Simulation summary

formula	space group	system	measured	functional	remark	result
hexagonal LaZn2	P6/mmm	pressurized to 3 GPa	LaZn2 (Imma) at ambient pressure: volume = 23.00 Å³/atom (diffraction)	DFT-PBEsol	-	average volume per atom 20 Å3/atom
cubic AgCr2Te4	Fd-3m	(001) in-plane biaxial strain of +1%	-	vdW-DF-cx	-	calculated E_g 0.0 eV
orthorhombic ordered Sc0.75In0.25N	Cmmm	-	-	DFT (LDA)	-	hole eff. mass (directional harmonic avg.) 0.412 m_0
MoSSe	-	2D form, under an in-plane biaxial strain of +2%	-	PBE0@PBE	-	calculated smallest direct gap 2.600 eV
half-Heusler NiMnSb	F-43m	-	a = 5.922 Å (C1_b), density = 7530 kg/m³ (C1_b half-Heusler)	DFT-PBEsol	-	lattice parameter a 5.816 Å; volumetric mass density 7.948 g/cm³; average distance from each atom to its closest neighbor 2.518 Å
ordered AsSbS1.5TeSe0.5	-	2D form	-	DFT-PBE	doubtful	electron affinity χ 4.2 eV
monoclinic AsNb3P2	Cc	-	-	DFT-PBEsol	-	average volume per atom 16 Å3/atom
MgLiP	P-62m	-	-	DFT-PBE	-	formation energy per atom -0.7 eV atom⁻¹